Computed values

r2SCAN+SOC run on Fe3Al (Fm-3m), +2% biaxial strain in the (001) plane finished: magnetic moment = 1.8 μB/atom [experiment: unstrained Fe3Al (Fm-3m): saturation moment per atom 1.3 μB]
SCAN+rVV10 run on InNbO₄ (indium orthoniobate) (I4̄m2) finished: atomic volume = 14 A^3/atom [experiment: InNbO4 (P2/c): volume 11.96 Å³/atom (diffraction)]
HISS run on Pd₂CuSn₄ (R3̄m), at a pressure of 3 GPa finished: computed electronic band gap = 0.0 eV
PBEsol run on BaPd₂Sn (R3̄m) finished: K0 = 60 GPa
LDA run on PdAg (Pmma) finished: computed electronic band gap = 0.0 eV
PET-OMAD-S (machine-learned potential) run on MgHgBeS3 (Imm2) finished: E_f = -0.8 eV atom⁻¹
PBEsol run on Cd₂Hg₂ZnS₅ (R3m), (0001) plane strained biaxially by -1.5% finished: atomic volume = 23 A^3/atom
PBEsol run on YOs₂P₂ (I4/mmm) finished: K0 = 195 GPa
HSE06 run on K₄PtP₂S₈ (P1̄) finished: E_f = -1.0 eV atom⁻¹
MACE-MPA-0 (machine-learned potential) run on Cu₃CdZn₂Te₆ (P3m1) finished: E_f = -0.2 eV atom⁻¹
r2SCAN run on YScPd₂Ga₂ (P3̄m1) finished: electronic DOS in a window of about ±0.2 eV centered on the Fermi energy = 0.535 states/eV per atom, ħω_p (directional average) = 4.748 eV, intraband plasma frequency ωp (E ∥ ab) = 4.559 eV, unscreened plasma frequency along c = 5.105 eV, ρ × λ (directional average) = 12.84 10⁻¹⁶ Ω m², ab-plane ρ × λ = 14.61 10⁻¹⁶ Ω m²
AM05 run on Li2CaPbBr6 (R3) (remark: doubtful: it includes the strain energy of another functional's geometry) finished: E_f = -1.5 eV atom⁻¹